DFT results

| Compound | Space group | Case | Method | Remark | Calculated band gap E$_{g}$ [eV] | measured |
|---|---|---|---|---|---|---|
| rhombohedral GaTlF$_{6}$ | #148 | - | hybrid DFT (HSE06) | - | 4.96 | - |
| rhombohedral CaInSeS | #160 | at the lattice parameters of CaYSeS | hybrid DFT (HSE06) | - | 0.00 | - |
| monoclinic RbAuO$_{2}$ | #12 | - | DFT (r2SCAN) | - | 1.50 | - |
| ZrGeS₃Se | No. 36 | - | DFT-LDA | - | 0.40 | - |
| HfTiSnS₆ | No. 146 | - | DFT-LDA | - | 0.21 | - |
| SnTiGe2Te2 | P4mm | +2.4% uniaxial strain along [001], other dimensions held | hybrid DFT (HSE06) | - | 0.00 | - |
| BaAu2AlGe | F222 | - | hybrid DFT (HSE06) | - | 0.00 | - |
| tetragonal Pd$_{3}$Au | #139 | biaxial ε$_{∥}$ = -0.75%, (100) plane | SCAN+rVV10 | - | 0.00 | - |
| tetragonal ordered AlAs$_{0.5}$Sb$_{0.5}$ | #115 | uniaxial strain ε = -1% along [110] | DFT (PBEsol) | - | 0.60 | - |
| ScGaAl2N4 | P3m1 | +1% uniaxial strain along [0001] | r2SCAN0 | - | 4.99 | - |
| orthorhombic ordered Sc$_{0.75}$In$_{0.25}$N | #65 | biaxial ε$_{∥}$ = +1.5%, (001) plane | DFT-LDA | - | 0.62 | - |
| tetragonal K$_{2}$MgGeSe$_{4}$ | #121 | biaxial ε$_{∥}$ = +2.4%, (110) plane | hybrid DFT (HSE06) | - | 2.88 | - |
| tetragonal ordered YTiSi$_{0.25}$Ge$_{0.75}$ | #107 | - | DFT (r2SCAN) | - | 0.00 | - |
| trigonal ZrSn$_{2}$S$_{5}$Se | #156 | (0001) in-plane biaxial strain of +1.6%, no out-of-plane cell relaxation | sX-LDA | - | 1.38 | - |
| BaCdSe2O6 | R-3 | - | r2SCAN+D3(BJ) | - | 4.45 | - |
| rhombohedral Ga | #166 | - | BEEF-vdW | - | 0.00 | Ga (Cmce): band gap = 0 eV (a metal, no gap) |
| rhombohedral B$_{6}$Si | #166 | - | vdW-DF-C09 | - | 0.00 | B6Si (Pnnm): band gap = 0.5 eV (approximate) |
| trigonal CaInAlGe$_{2}$ | #156 | at the lattice parameters of SrInAlGe$_{2}$ | DFT (PBEsol) | - | 0.00 | - |
| Sc3Zn2Ga | P-3m1 | -1.6% biaxial strain in the (0001) plane | HSEsol+SOC | - | 0.00 | - |
| trigonal GaSi$_{2}$HS | #156 | - | rev-vdW-DF2 | - | 1.02 | - |
| tetragonal Ga$_{2}$Te$_{5}$ | #87 | - | DD-PBE0 | - | 1.36 | Ga2Te5 (I4/m): smallest direct gap = 1.36 eV (film, optical absorption corrected for scattering) |
| tetragonal ordered CdS$_{0.8}$Se$_{0.2}$ | #82 | - | hybrid DFT (HSE06) | - | 1.99 | - |
| tetragonal TiGeO$_{4}$ | #119 | biaxial ε$_{∥}$ = -3.6%, (110) plane | optB88-vdW | doubtful: the cell isn't fully relaxed | 2.36 | - |
| rhombohedral ordered Cd$_{0.5}$Hg$_{0.5}$Te | #160 | - | hybrid DFT (HSE06) | - | 0.52 | - |